Simulation summary

At the HSE06 level, CrB-type TaB shows a volume of 11 Å³ per atom. When it is measured, the volume is 11.21 Å³/atom (diffraction).